Computed values

Q: What does DFT (r2SCAN) give for Ta4NiRuC (F-43m)?
A: The largest atom-resolved magnetic moment is 0.33 μ_B, the magnetization is 0.00 T, the magnitude of the spin polarization at the Fermi level is 0.00 % and the energy of the lowest non-ferromagnetic order relative to the ferromagnetic state is -13 meV per magnetic atom.

Task: estimate the DFT (r2SCAN) result for Ti5Te4 (No. 87).
Answer: bulk elastic modulus 41 GPa

Task: estimate the DFT (r2SCAN) result for Al2Cu2SeS3 (No. 5).
Answer: density ρ 3.88 g cm⁻³, decomposition energy (negative if stable) 5 meV per atom and crystal binding energy relative to isolated atoms 4.21 eV atom⁻¹

As measured, Ta2Se (P4/nmm) has a band gap of 0 eV (a metal, no gap).
Task: estimate the DFT (r2SCAN) result for Ta2Se (No. 12).
Answer: computed band-gap energy 0.00 eV